Simulation summary

HSE06 predicts that Sn2Pb3S3Te2 [#160] has a calculated band gap of 0.46 eV. HSE06 predicts that Mg6SSeTe4 [#156] (shear strain of +2.25% between the [0001] and [11-20] directions) has a calculated band gap of 2.65 eV. HSE06 gives Ga3Ti5 [#65] a calculated band gap of 0.00 eV. HSE06 gives ScLiK2Br6 [#87] (biaxial ε_∥ = -0.75%, (001) plane) a calculated band gap of 4.60 eV. GW (G0W0 from r2SCAN) predicts that Pb4MgS2Se3 [#160] has a calculated band gap of 1.36 eV. PBEsol0 gives Hf3S5Se [#8] (shear strain of +0.75% between the [010] and [100] directions) a calculated band gap of 2.25 eV. In experiments on unstrained Hf3S5Se (alloy, P-3m1), the band gap is 1.73 eV (300 K, optical absorption edge). r2SCAN predicts that Fr2NiF6 [Fm-3m] (+0.75% biaxial strain in the (001) plane) has a calculated band gap of 2.29 eV. HSE06 predicts that FrLiHgS2 [I-4m2] has a calculated band gap of 2.08 eV. HSE06+D3 gives C4H8N2O2Se [#2] (+1.5% uniaxial deformation along [010]) a calculated band gap of 3.43 eV. PBEsol predicts that Zn3HgSSe3 [#8] (biaxial ε_∥ = +2.4%, (001) plane) has a calculated band gap of 0.52 eV. AM05 predicts that Sc3Sb2Te [#164] has a calculated band gap of 0.00 eV. HSE06 predicts that AgY2 [#189] has a calculated band gap of 0.00 eV. HSE06+D3(BJ) gives CuS2C2O6F6 [#2] (-1.5% axial strain along [010] at fixed cross-section) a calculated band gap of 3.83 eV. B1WC predicts that Ba6SnSiO2 [P4/mmm] has a calculated band gap of 0.00 eV. HSE06 gives Zn2PdAgTi8 [#139] (+0.5% uniaxial deformation along [001]) a calculated band gap of 0.00 eV. rVV10 gives C10H10Au2Cl2N2O2 [#2] a calculated band gap of 2.00 eV. SOGGA11-X predicts that ytterbium diiodide (YbI2) [#58] (remark: 4f levels left out) has a calculated band gap of 6.30 eV. OFR2 gives SnIr2B2 [#139] a calculated band gap of 0.00 eV. PBEsol+D3(BJ) gives C10H12P2O4 [#2] (at 1 GPa) a calculated band gap of 3.48 eV. r2SCANh gives CdSnSeTe [#186] a calculated band gap of 0.92 eV. HSEsol predicts that C6H18N8O6S2 [#2] has a calculated band gap of 4.25 eV. HISS gives copper indium ditelluride (CuInTe2) [#31] (biaxial ε_∥ = -3%, (001) plane) a calculated band gap of 0.68 eV. When unstrained CuInTe2 (I-42d) is measured, the band gap is 1.06 eV. MS2 gives SnGa2PtSr [#107] (at 10 GPa) a calculated band gap of 0.00 eV. PBEsol gives kyanite (Al2SiO5) (-0.8% uniaxial deformation along [100]) a calculated band gap of 5.57 eV. In the lab, unstrained Al2SiO5 (kyanite, P-1) shows a band gap of 9.4 eV (300 K, normal-incidence specular reflectance). r2SCAN-L gives Zr2TaS2Se4 [#156] (fixed TaMo2S2Se4 cell) a calculated band gap of 0.00 eV. HSE06 gives Al4CuCo3 [#156] (fixed Co3CuIn4 cell) a calculated band gap of 0.00 eV. TPSS predicts that Ni3In [Pm-3m] (+5.4% shear strain between [110] and [001]) has a calculated band gap of 0.00 eV. Measurements on unstrained Ni3In (P63/mmc) find a band gap of 0 eV (a metal, no gap). GW (G0W0 from HSE06) predicts that monoclinic indium(II) selenide has a calculated band gap of 1.86 eV. Measurements on InSe (γ, R3m) find a band gap of 1.29 eV. HSE06 predicts that dilanthanum tritelluride (La2Te3) [#70] has a calculated band gap of 1.62 eV. Experiment gives La2Te3 (I-43d) a band gap of 1.4 eV. SCAN gives IrBaGe [#129] a calculated band gap of 0.00 eV. LDA predicts that alpha-PbO2-type SnO2 [Pbcn] has a calculated band gap of 1.22 eV. Experiment gives SnO2 (Pbcn) a band gap of 3.74 eV (film, optical transmission). DD-RSH-CAM gives C2H6Mg [#14] a calculated band gap of 6.53 eV.